Computed values

## Lu2Ni12P7 (No. 174)
GGA-PBE results
lattice constant a: 9.001 Å
cell length c: 3.649 Å

## TaNbO5 (No. 31), +1.5% uniaxial strain along [001]
r²SCAN results
lattice constant a: 3.807 Å
length of lattice vector b: 3.907 Å
cell length c: 13.18 Å
density ρ: 5.996 g/cm^3
average nearest-neighbour interatomic distance: 1.883 Å
d_min(O–first shell): 1.796 Å

## Cu2PF (No. 166), at 2 GPa
GGA-PBEsol results
lattice constant a: 2.985 Å
cell length c: 18.56 Å
density ρ: 6.161 g/cm^3
average nearest-neighbour interatomic distance: 2.313 Å
d_min(P–first shell): 2.310 Å
distance from phosphorus to the furthest atom in its first coordination sphere: 2.310 Å

## CaCdZnS3 (No. 156), -2% biaxial strain in the (0001) plane
GGA-PBE results
lattice constant a: 4.061 Å
cell length c: 10.50 Å
density ρ: 3.475 g/cm^3
average nearest-neighbour interatomic distance: 2.473 Å
d_min(Cd–first shell): 2.532 Å
distance from cadmium to the furthest atom in its first coordination sphere: 2.544 Å

## Li4Fe3Ge (No. 155)
GGA-PBE results
lattice constant a: 7.255 Å
cell length c: 15.06 Å

## ordered In0.5Ga0.5Se0.75Te0.25 (No. 8), +3% biaxial strain in the (100) plane
PBE+D3(BJ) results
lattice constant a: 16.14 Å
length of lattice vector b: 4.109 Å
cell length c: 7.133 Å
density ρ: 5.210 g/cm^3
average nearest-neighbour interatomic distance: 2.579 Å
d_min(Se–first shell): 2.496 Å

## SbBN2 (No. 156), at 4 GPa
GGA-PBEsol results
lattice constant a: 2.858 Å
cell length c: 5.776 Å
density ρ: 6.526 g/cm^3
average nearest-neighbour interatomic distance: 1.722 Å
mean distance between the antimony site and the 4 closest atoms: 2.220 Å

## LiYAgP2 (No. 47)
GGA-PBEsol results
lattice constant a: 3.848 Å
length of lattice vector b: 3.913 Å
cell length c: 5.545 Å
density ρ: 5.283 g/cm^3
average nearest-neighbour interatomic distance: 2.499 Å

## delta-GaSe
PBE+D3(BJ) results
lattice constant a: 3.771 Å
cell length c: 31.76 Å
density ρ: 5.051 g/cm^3
average nearest-neighbour interatomic distance: 2.460 Å
closest interatomic contact involving gallium: 2.443 Å
expt.: a = 3.755, c = 31.99 Å (4-layer polytype, crystal structure determination); GaSe (hexagonal, layered): density = 5.03 g/cm³

## Zr6Ni16Ga6Ge (No. 225)
GGA-PBE results
lattice constant a: 11.68 Å

## ordered NiAs0.5Sb0.5 (No. 187), at 4 GPa
GGA-PBE results
lattice constant a: 3.777 Å
cell length c: 5.060 Å
density ρ: 8.344 g/cm^3
average nearest-neighbour interatomic distance: 2.469 Å
d_min(As–first shell): 2.493 Å
distance from arsenic to the furthest atom in its first coordination sphere: 2.493 Å

## rutile ZnF2, at 2.5 GPa
GGA-PBEsol results
lattice constant a: 4.676 Å
cell length c: 3.119 Å
density ρ: 5.035 g/cm^3
average nearest-neighbour interatomic distance: 2.006 Å
closest interatomic contact involving zinc: 2.006 Å
expt.: ZnF2 (rutile, P42/mnm) at ambient pressure: a = 4.72, c = 3.14 Å; ZnF2 (tetragonal, P42/mnm) at ambient pressure: density = 4.95 g/cm³

## Mg7PbSe6Te2 (No. 38), -2.4% uniaxial strain along [001]
GGA-PBEsol results
lattice constant a: 4.373 Å
length of lattice vector b: 17.65 Å
cell length c: 12.08 Å
density ρ: 3.943 g/cm^3
average nearest-neighbour interatomic distance: 2.614 Å
d_min(Se–first shell): 2.549 Å

## Fe3Co2Ni (No. 123)
GGA-PBE results
lattice constant a: 2.873 Å
cell length c: 8.430 Å
density ρ: 8.209 g/cm^3
average nearest-neighbour interatomic distance: 2.465 Å

## YSc2In2N5 (R3m)
GGA-PBE results
lattice constant a: 3.327 Å
cell length c: 39.87 Å
density ρ: 6.237 g/cm^3
average nearest-neighbour interatomic distance: 2.312 Å

## Cd4MnS5 (No. 160), -1% biaxial strain in the (0001) plane
DFT-LDA results
lattice constant a: 3.997 Å
cell length c: 49.72 Å
density ρ: 4.814 g/cm^3
average nearest-neighbour interatomic distance: 2.442 Å
d_min(S–first shell): 2.326 Å
distance from sulfur to the furthest atom in its first coordination sphere: 2.494 Å

## Ag3Zn3CdSn (No. 25), -0.8% biaxial strain in the (100) plane
GGA-PBEsol results
lattice constant a: 3.146 Å
length of lattice vector b: 8.433 Å
cell length c: 5.371 Å
density ρ: 8.751 g/cm^3
average nearest-neighbour interatomic distance: 2.715 Å
d_min(Sn–first shell): 3.014 Å

## FeNi2TeO6 (No. 146), -1% biaxial strain in the (0001) plane
GGA-PBE results
remark: not the ground state
lattice constant a: 5.177 Å
cell length c: 14.06 Å
density ρ: 6.057 g/cm^3
average nearest-neighbour interatomic distance: 2.002 Å
d_min(Fe–first shell): 1.973 Å
distance from iron to the furthest atom in its first coordination sphere: 2.216 Å

## WNbO4 (No. 65)
GGA-PBEsol results
lattice constant a: 6.969 Å
length of lattice vector b: 7.029 Å
cell length c: 2.762 Å
density ρ: 8.366 g/cm^3
average nearest-neighbour interatomic distance: 1.989 Å
d_min(O–first shell): 1.953 Å

## Sb4P3I3 (No. 6), at 1 GPa
GGA-PBEsol results
lattice constant a: 11.47 Å
length of lattice vector b: 3.912 Å
cell length c: 12.35 Å
density ρ: 5.765 g/cm^3
average nearest-neighbour interatomic distance: 2.755 Å
d_min(Sb–first shell): 2.566 Å

## MgGeO3 (No. 8), +1% uniaxial strain along [100]
r²SCAN results
lattice constant a: 12.53 Å
length of lattice vector b: 2.965 Å
cell length c: 5.983 Å
density ρ: 4.466 g/cm^3
average nearest-neighbour interatomic distance: 1.826 Å
d_min(O–first shell): 1.718 Å
expt.: unstrained MgGeO3 (ilmenite, R-3): density = 4.97 g/cm³

## Mo2MnB2 (P4/mbm)
GGA-PBE results
lattice constant a: 5.816 Å
cell length c: 3.136 Å

## Ag2CuSn (No. 25), -0.5% uniaxial strain along [001]
r²SCAN results
lattice constant a: 4.628 Å
length of lattice vector b: 6.025 Å
cell length c: 4.970 Å
density ρ: 9.537 g/cm^3
average nearest-neighbour interatomic distance: 2.837 Å
d_min(Cu–first shell): 2.838 Å

## ordered Hf0.5Ti0.5Si (No. 26), -1% biaxial strain in the (001) plane
GGA-PBE results
lattice constant a: 3.682 Å
length of lattice vector b: 5.093 Å
cell length c: 6.815 Å
density ρ: 7.342 g/cm^3
average nearest-neighbour interatomic distance: 2.523 Å
d_min(Ti–first shell): 2.644 Å